Crystal	Symmetry	System	experiment	Functional	Volume [Å3/atom]
thallium platinum oxide (Tl$_{2}$Pt$_{2}$O$_{7}$)	Fd$\bar{3}$m, #227	ISPIN = 1	-	DFT-r2SCAN	12.0
MnInO3	P63cm	-	-	r²SCAN+U	11.6
sodium iridium oxide (NaIrO$_{3}$)	Cmcm, #63	-	-	r²SCAN+rVV10	11.0
Ga1 Ge1 O6 Sb1	P4$_{2}$nm, #102	-	-	DFT-HSE06	10.2
cesium lithium zirconium sulfide (Cs$_{2}$Li$_{2}$ZrS$_{4}$)	C222, #21	-	-	r²SCAN+rVV10	28.3
YAl16Sb15O48	R3	-	-	optB86b-vdW	13.9
C1 Er2 O1	R$\bar{3}$m, #166	-	-	DFT-r2SCAN	14.6
Cd2Ge2AsP3	C2	-	-	r²SCAN+rVV10	22.9
Pt$_{2}$Au intermetallic	P$\bar{3}$m1, #164	-	-	DFT-r2SCAN	16.0
hafnium titanium carbide (HfTi$_{2}$C$_{2}$)	R$\bar{3}$m, #166	-	-	DFT-r2SCAN	13.2
KClO2	Cmcm	-	volume = 18.07 Å³/atom (293 K, diffraction)	DFT-r2SCAN	17.9
strontium technetium oxide (Sr$_{2}$TcO$_{4}$)	I4/mmm, #139	-	-	DFT-r2SCAN	13.9
Sm$_{4}$Mg$_{3}$Al intermetallic	R$\bar{3}$m, #166	-	-	DFT-r2SCAN	27.5
Hf7SiO16	P1	-	-	DFT-r2SCAN	11.2
strontium titanium nitride (Sr$_{5}$Ti$_{2}$N$_{6}$)	P$\bar{1}$, #2	-	-	DFT-HSE06	17.4
Sb2 Se2 Te1	R$\bar{3}$m, #166	-	Sb2 Se2 Te1 (R3m): volume = 28.79 Å³/atom (diffraction)	r²SCAN+rVV10	28.9
Ho2 O2 Se1	P$\bar{3}$m1, #164	-	volume = 16.98 Å³/atom (diffraction)	r²SCAN+rVV10	16.7
titanium vanadium oxide (TiV$_{2}$O$_{4}$)	P$\bar{1}$, #2	-	-	r²SCAN+U	10.7
As1 Mn1 S3	C2/m, #12	-	-	r²SCAN+rVV10	21.4
GdMg$_{2}$Co intermetallic	Cmcm, #63	-	-	DFT-r2SCAN	21.4
yttrium indium oxide (Y$_{9}$In$_{3}$O$_{2}$)	P$\bar{3}$m1, #164	-	-	DFT-r2SCAN	24.0
NiIr3O6	P2/m	-	-	DFT-r2SCAN	11.0
Ba5Cu40P20Cl	I4/m	no spin	-	DFT-r2SCAN	15.4
copper zinc aluminum sulfide (CuZn$_{2}$AlS$_{4}$)	I$\bar{4}$2m, #121	-	-	DFT-HSE06	19.3
Ag24 H1 P36	C2/m, #12	-	-	DFT-r2SCAN	19.4
barium calcium tungsten oxide (Ba$_{7}$CaW$_{16}$O$_{48}$)	C2/m, #12	-	-	r²SCAN+U	15.3
B1 O6 Sc3	Cmc2$_{1}$, #36	-	-	r²SCAN+rVV10	10.0
gallium aluminum telluride (GaAl$_{2}$Te$_{3}$)	C2/m, #12	-	-	r²SCAN+rVV10	31.1
Mg8 O32 P8 Pr1 Sr3	P3, #143	-	-	PBE0	13.9
dithorium trisulfide	Pnma, #62	-	volume = 23.61 Å³/atom (diffraction)	r²SCAN+rVV10	23.2
iron ruthenium oxide (FeRu$_{3}$O$_{8}$)	Immm, #71	-	-	DFT-r2SCAN	10.4
HfNi$_{4}$Pd intermetallic	F$\bar{4}$3m, #216	-	-	DFT-r2SCAN	12.6